DFT results

With MACE-MPA-0 (machine-learned potential), we obtain for KRbAl2Ge2O8 (space group P3) a formation enthalpy of -2.42 eV per atom.

Calculations on ReWS₂Te₂ (space group Pm, No. 6) with PBE+D3(BJ) yield a formation enthalpy of -0.29 eV per atom.

With PET-OMat-S (machine-learned potential), we obtain for MgCdZn2S4 (space group Cm) a formation enthalpy of -0.91 eV per atom.

Calculations on yttrium indate (YInO₃) (space group R32, No. 155) with DFT-PBEsol yield a formation enthalpy of -2.63 eV per atom.

Calculations on alpha-cristobalite SiO2 (space group P41212) with DFT-PBEsol (remark: doubtful: it includes the strain energy of another functional's geometry) yield a formation enthalpy of -2.88 eV per atom. As measured, SiO2 (P41212) has a formation enthalpy of -907.8 kJ/mol (alpha cristobalite, 298 K).

Calculations on Ni₂GeSi (space group Pmc2₁, No. 26) with DFT-PBE (remark: doubtful: it includes the strain energy of another functional's geometry) yield a formation enthalpy of -0.38 eV per atom.

Calculations on PdPtGeSi (space group P2₁/m, No. 11) with PET-OMat-S (machine-learned potential) yield a formation enthalpy of -0.55 eV per atom.

Calculations on ZrHf₃N₄ (space group Imm2, No. 44) with DFT-PBE yield a formation enthalpy of -1.65 eV per atom.

With SevenNet-l3i5+D3(BJ) (machine-learned potential), we obtain for Bi2O2Se (space group I4/mmm) a formation enthalpy of -1.08 eV per atom. Experiment gives Bi2O2Se (I4/mmm) a formation enthalpy of -438 kJ/mol (give or take 0.035, at 298 K, from decomposition pressures).

With DFT-PBEsol, we obtain for copper(II) oxide (CuO) (space group P4₂/mmc, No. 131) a formation enthalpy of -0.58 eV per atom. Measurements on CuO (monoclinic, C2/c) find a formation enthalpy of -155.2 kJ/mol (298 K).

Calculations on Sn₂Ge₂Hf₃SiO₁₆ (space group Pmm2, No. 25) with DFT-PBEsol yield a formation enthalpy of -2.43 eV per atom.

With MACE-MPA-0 (machine-learned potential), we obtain for SrLaSn8 (space group Amm2) a formation enthalpy of -0.39 eV per atom.